Calculated properties

Sr6N3H2Br [P-3m1] | r2SCAN | hole eff. mass (ab plane) 12 m₀
Au2Cs3Br [P4/mmm] | r2SCAN | minimum cesium–gold bond distance d_min 3.70 Å | minimum cesium–bromine bond distance d_min 3.72 Å
AsS [P212121] | r2SCAN+rVV10 | elastic shear modulus 5.2 GPa | Young's modulus 13.1 GPa | ν 0.26 | density ρ 3.21 g/cm3 | bulk modulus under hydrostatic loading 8.8 GPa | universal anisotropy index A^U 0.40 [experiment: AsS (α realgar, P21/c): density = 3.506 g/cm³ (listed as specific gravity); AsS (P21/c): bulk modulus = 10.5 GPa (single crystal, hydrostatic single-crystal X-ray diffraction to 5.4 GPa)]
ZrYB4 [Immm] | r2SCAN | average net Bader charge per Y atom 1.61 e | average net Bader charge per Zr atom 1.63 e | average net Bader charge per B atom -0.81 e